Computed values

- VMo₃ in Fm-3m: DFT-LDA volume 14.4 Å³/atom
- Au in R-3m: r2SCAN meta-GGA volume 17.6 Å³/atom; vs lab value: Au (Fm-3m): volume 16.88 Å³/atom (293 K, diffraction)
- YScSe₂O₆F₂ in Pm: MACE-MPA-0 (machine-learned potential) volume 16.2 Å³/atom
- Ge₄SSeTe₂ in Fmm2: HSE06 hybrid DFT volume 25.1 Å³/atom
- SrAuP in I-4m2: DFT-LDA volume 22.2 Å³/atom
- BiInCl₆ in R-3: r2SCAN meta-GGA volume 27.0 Å³/atom
- ordered Si₀.₅Sn₀.₅ in P3m1: DFT (PBEsol) volume 26.9 Å³/atom
- Sr₃SnTe₄ in Pmm2, uniaxially strained by +1% along [001]: PET-OMat-S (machine-learned potential) volume 37.3 Å³/atom
- PtTiNb₂S₈ in P3m1, P = 4.5 GPa: r2SCAN+D3(BJ) volume 17.7 Å³/atom
- Co₅PdNi₂ in R3m, P = 10 GPa: r2SCAN meta-GGA volume 10.9 Å³/atom
- RhNi₂Cu₂Al₅ in P4mm: r2SCAN meta-GGA volume 12.5 Å³/atom
- GaAl₄N₂P₃ in I-4m2, uniaxially strained by +1% along [001]: r2SCAN meta-GGA volume 15.8 Å³/atom
- Ag₃Ni in P4/mmm: DFT (PBEsol) volume 15.0 Å³/atom
- As₂Se₃ in P-3m1: MACE-MPA-0+D3(BJ) (machine-learned potential) volume 23.1 Å³/atom; vs lab value: As2Se3 (P21/c): volume 25.93 Å³/atom (diffraction)
- Ge₂S₃H₂ in R-3, P = 6 GPa: rev-vdW-DF2 volume 16.5 Å³/atom
- Zr₄PSe₅ in C2/m, under biaxial strain of +1.6% in the (001) plane: HSE06 hybrid DFT volume 23.4 Å³/atom
- La3LuSc2O9 in P3m1, -2% biaxial strain in the (0001) plane: r2SCAN meta-GGA volume 13.8 Å³/atom
- Pt8GaGe2 in Immm: PET-OMat-S (machine-learned potential) volume 15.9 Å³/atom
- LuVO₃ in Pnma: r2SCAN meta-GGA volume 11.0 Å³/atom
- Ca₂FeCuO₄ in C2/m, P = 4.5 GPa: CHGNet 0.3.0 (machine-learned potential) volume 12.5 Å³/atom
- HfSn₂NbS₈ in C2/m: PET-OMAD-S (machine-learned potential) volume 22.6 Å³/atom
- Na2MoF6 in P-31m, +0.75% biaxial strain in the (10-10) plane: r2SCAN meta-GGA volume 13.3 Å³/atom
- Cd₃STe₂ in Imm2: DFT (PBEsol) volume 30.8 Å³/atom
- NbI₅ in P-1, P = 2 GPa: r2SCAN+D3(BJ) volume 35.0 Å³/atom; vs lab value: NbI5 (P-1) at ambient pressure: volume 37.95 Å³/atom (diffraction)